Simulation summary

| Formula | Symmetry | System | Theory | Remark | ΔH_f [eV atom⁻¹] | expt. |
|---|---|---|---|---|---|---|
| OsBa₂P₂ | I4/mmm | - | GGA-PBEsol | - | -0.30 | - |
| Hf2NbSe3Te3 | P3m1 | - | HSE | doubtful: it includes the strain energy of another functional's geometry | -1.05 | - |
| Cd₂SnPb₂Se₅ | I4mm | - | N12 | - | -0.39 | - |
| SnAuBa | P6₃/mmc | - | HSE | doubtful: it includes the strain energy of another functional's geometry | -0.68 | - |
| Cu₄Fe₂SeS₃ | Cm | - | r²SCAN+rVV10 | - | -0.17 | - |
| CrV₆Ge | Pm-3 | - | MACE-MPA-0 (machine-learned potential) | - | -0.17 | - |
| RuNiCu5Al | Pmm2 | - | LAK | doubtful: it includes the strain energy of another functional's geometry | 0.02 | - |
| MgIn2AlSn2 | Ibam | - | HSE | doubtful: it includes the strain energy of another functional's geometry | 0.02 | - |
| zirconium disulphide | R-3m | - | MACE-MPA-0 (machine-learned potential) | doubtful: it includes the strain energy of another functional's geometry | -1.51 | ZrS2 (trigonal, P-3m1): formation enthalpy = -569 kJ/mol |
| InFe₂Ti₂ | P4/mbm | - | MACE-MPA-0 (machine-learned potential) | - | -0.15 | - |
| Cu₃Mo | P6₃/mmc | - | TM | doubtful: it includes the strain energy of another functional's geometry | 0.35 | - |
| Ni₂Pt₅Co₂Fe | P2/m | - | SevenNet-0 (machine-learned potential) | - | -0.11 | - |
| silicon(IV) sulfide | Pa-3 | - | LDA | - | -0.46 | SiS2 (Ibam): formation enthalpy = -250 kJ/mol (298 K, thermochemical tables) |
| BaSr2O3 | C2/m | - | r²SCAN+D4 | - | -2.93 | - |
| RbCuF6 | R-3 | - | r²SCAN | - | -1.60 | - |
| TlAl₇Ir₂Ba₂ | P2/m | - | HSE | - | -0.50 | - |
| NiMo₃W₂ | Cm | - | r²SCAN+rVV10 | - | 0.32 | - |
| GaCr₆P | Pm-3 | - | MS1 | - | -0.01 | - |
| Mo₉Nb₂Ti | Immm | - | SevenNet-l3i5 (machine-learned potential) | - | -0.11 | - |
| In2SnI6 | R3 | - | rev-vdW-DF2 | - | -0.74 | - |
| CuZnRh₂Ti₂ | C2/m | - | r²SCAN | - | -0.56 | - |
| Mg2Zn2CdSe4Te | Cm | Cm order with 50% unlike pairs | r²SCAN | - | -0.96 | - |
| BaK₂SiSe₄ | I-42m | - | GGA-PBEsol | - | -1.14 | - |
| SrY4Te5 | R-3m | - | PET-OMat-S (machine-learned potential) | - | -1.41 | - |
| TlLi₂Cl₅ | I4mm | - | PET-OMAD-S (machine-learned potential) | - | -1.20 | - |
| ZnPdCoCa₂ | Imm2 | - | PET-OMat-S (machine-learned potential) | - | -0.31 | - |
| Y₄CaSrO₈ | Amm2 | - | r²SCAN | - | -3.66 | - |
| SnZrHfO₆ | I4mm | - | MS-B86bl | doubtful: it includes the strain energy of another functional's geometry | -2.62 | - |
| AlZnCo₂Rh₂Ti₂ | Imma | - | MACE-MPA-0 (machine-learned potential) | - | -0.69 | - |
| RuHf₂Ge₂ | P4/mbm | - | BEEF-vdW | - | -0.64 | - |
| Co₁₁Si₅ | Pm-3m | - | r²SCAN | - | -0.30 | - |
| SrGeS₃ | Pm-3m | - | RPA@r²SCAN | - | -0.94 | - |